First-principles data

Rb₄SeS (P4/mmm) was studied in hybrid DFT (HSE06), where its theoretical bandgap energy equals 2.83 eV.
CaScBi (I4/mmm) was studied in DFT (PBEsol), where its density equals 5.82 g/cm3, its ΔE vs. competing phases equals 10 meV/atom and its total DOS at the Fermi energy equals 0.72 per eV per atom.
Within DFT (r2SCAN), rock-salt TiC (Fm-3m) (no spin) is found to have an E_f of -0.98 eV/atom. Experimentally, TiC (cubic face-centered, Fm-3m) has a formation enthalpy of -43.9 kcal/mol, or -0.952 eV/atom.
Within the study of a defect (r2SCAN, against HSE06's band edges), interstitial O in MgHgSi2P4 (I-4) is found to have a mid-gap defect formation energy in the most favourable chemical-potential limit of 2.18 eV and a formation energy of the interstitial with the Fermi level at midgap, referenced to the pure element of -2.29 eV.
SrCaLaBiO₆ (Pc) was studied in DFT (r2SCAN), where its shear modulus G equals 57 GPa and its modulus of elasticity in tension equals 147 GPa.
A neutral Te vacancy in Bi3InTe6 (R3m) (Te-rich) was studied in r2SCAN+rVV10, where its formation energy equals 1.43 eV.
Within DFT (r2SCAN), CaZr₄O₉ (C2/m) is found to have an E_f of -3.59 eV/atom.
Within r2SCAN+rVV10, sulvanite copper niobium selenide (P-43m) is found to have a shear modulus G of 26 GPa and a modulus of elasticity in tension of 65 GPa.
Ba7HoCu16O16 (I-42m) was studied in DFT (PBEsol), where its density equals 6.38 g/cm3, its ΔE vs. competing phases equals 78 meV/atom and its total DOS at the Fermi energy equals 0.11 per eV per atom.
antiperovskite Mn3ZnN (Pm-3m) was studied in DFT (r2SCAN), where its V/N equals 12.2 Å³ per atom. As measured, Mn3ZnN (Pm-3m) has a volume of 11.88 Å³/atom (diffraction).
Ni2Cu (P-3m1) was studied in DFT (r2SCAN), where its magnetization M equals 0.42 Bohr magnetons per atom.
Within r2SCAN+rVV10, Ba₂Sr₆Ag (Fm-3m) is found to have a magnetization M of 0.04 Bohr magnetons per atom.
Within DFT (r2SCAN), MgP₂ (P4₃2₁2) is found to have a density of 2.07 g/cm3, a ΔE vs. competing phases of 60 meV/atom and an energy of cohesion of 3.31 eV/atom.
A (110) slab of CuNbO₃ (C2/m) was studied in r2SCAN+rVV10, where its surface formation energy equals 0.74 J m-2.
Within DFT (PBEsol), Th₂CN (R-3m) is found to have a shear modulus G of 86 GPa and a modulus of elasticity in tension of 220 GPa.
Within r2SCAN+rVV10, a (10-14) slab of ScSn₆Te₈ (R-3) (remark: perhaps lowered by a distortion) is found to have a surface formation energy of 0.25 J m-2.